Calculated properties

crystal	space group	system	lab value	method	remark	average volume per atom [Å³ per atom]
Ga2Se2Te	I41md	+0.75% biaxial strain in the (001) plane	unstrained Ga2Se2Te (I41md): volume 28.26 Å³/atom (diffraction)	PBEsol	-	28
BaCuO$_2$ (barium cuprate)	No. 65	+0.8% uniaxial strain along [010]	-	BEEF-vdW	-	16
niobium vanadium phosphide NbV$_2$P	No. 63	-	-	r²SCAN	-	14
Pb3Hg2S5	I4/mmm	-	-	HISS+SOC	-	24
Ti-Mo-Co compound Ti$_3$MoCo$_4$	No. 166	-	-	EAM (force field)	-	14
Tl4Se5Te	I4/m	at 1.5 GPa	-	PBEsol	-	26
TeO$_3$ (tellurium(VI) oxide)	No. 167	-	volume 11.35 Å³/atom (diffraction)	HSE06	-	12
Sr$_3$Ge$_2$O$_7$	No. 139	-3% uniaxial strain along [110]	-	MACE-MPA-0 (machine-learned potential)	-	12
copper vanadium chloride Cu$_2$VCl$_6$	No. 146	-	-	r2SCAN+D3(BJ)	-	21
Ni-Cu-Al compound Ni$_2$Cu$_2$Al$_3$	No. 107	-1.2% biaxial strain in the (001) plane	-	r2SCAN+rVV10	-	12
Cr-Pd-Au compound CrPd$_6$Au$_2$	No. 12	-	-	HSE12s	not the ground state	16
Ba2BiTaO6	R-3	at 2 GPa	-	r²SCAN	-	16
magnesium gallium telluride MgGa$_2$Te$_4$	No. 97	at 2 GPa	-	LDA	-	27
ordered W$_{1.5}$Mo$_{0.5}$CuAl$_5$	No. 123	-	-	PET-OMat-S (machine-learned potential)	-	15
P (elemental phosphorus)	No. 69	at 3 GPa	P (Cmce) at ambient pressure: volume 19.03 Å³/atom (293 K, diffraction)	optB86b-vdW	-	14
Pt-Co-Cu-Al compound Pt$_4$CoCuAl$_6$	No. 139	-0.5% biaxial strain in the (001) plane	-	r²SCAN	-	14